compound & symmetry & system & method & remark & result & expt. \\
\hline
Te₃Se₄ & C2/m, monoclinic & 3 GPa & HSE06+D3(BJ) & - & theoretical band gap 0.00 eV & - \\
GaAlN2 & Cm & -0.75% biaxial strain in the (100) plane & MACE-MPA-0 (machine-learned potential) & - & volume 11.1 Å³ per atom & - \\
TiVS₂Se₂ & P3̄m1, trigonal & - & LDA & doubtful; without LO-TO splitting & top optical phonon 414 cm⁻¹ & - \\
LuCr₂AlO₆ & R3, rhombohedral & in the unit cell of ScCr₂AlO₆ & r²SCAN+rVV10 & - & net moment 0.60 μB per atom & - \\
MoCrSb4 & Cm & +1.2% biaxial strain in the (001) plane & HISS & - & theoretical band gap 0.00 eV & - \\
HfTa₂VO₈ & C222, orthorhombic & 3 GPa & r²SCAN & - & density of states within about 0.4 eV of the Fermi level 0.292 states/eV per atom; spin polarisation near the Fermi level 83.05 %; largest spin moment on one atom 2.381 μB & - \\
Ag₂SnSbS₄ & P2/m, monoclinic & - & r²SCAN+rVV10 & doubtful: it includes the strain energy of another functional's geometry & energy of formation -0.34 eV per atom & - \\
GaAsS₄ & I4̄, tetragonal & - & r²SCAN & without LO-TO splitting & top optical phonon 411 cm⁻¹ & - \\
MnPt2Ga & Fm-3m & - & r²SCAN & - & energy of formation -0.65 eV per atom & - \\
MgZn2O3 & P-3m1 & -0.8% biaxial strain in the (0001) plane & PBEsol & - & volume 9.5 Å³ per atom & - \\
Ni₂SnSb & P6̄m2, hexagonal & +1.5% (112̄0) biaxial strain & r²SCAN & - & density of states within about 0.2 eV of the Fermi level 0.490 states/eV per atom; mean Fermi velocity 6.565 10⁵ m/s; energy relative to the unstrained cell 4.165 meV/atom; mean in-plane stress, positive in tension 2.581 GPa & - \\
Ta₃Nb₂CrC₆ & P3m1, trigonal & under uniaxial strain of -1.5% in the [11̄00] direction & PBEsol & - & volume 10.5 Å³ per atom & - \\
CrPTe3 & C2/m & +2% biaxial strain in the (001) plane & rev-vdW-DF2 & - & net moment 0.54 μB per atom & - \\
C18H8N4O2 & C2/m & at 2 GPa & r²SCAN+D4 & - & volume 8.8 Å³ per atom & C18H8N4O2 (C2/m) at ambient pressure: volume = 10.04 Å³/atom (296 K, diffraction) \\
TiV₂SnS₈ & P2/m, monoclinic & - & rVV10+SOC & - & density of states within about 0.4 eV of the Fermi level 0.541 states/eV per atom; largest spin moment on one atom 1.080 μB; largest orbital moment on one atom, in size 0.027 μB & - \\
Ti₃Pd₅ & P4/mmm, tetragonal & - & HSE12s+SOC & - & theoretical band gap 0.00 eV & - \\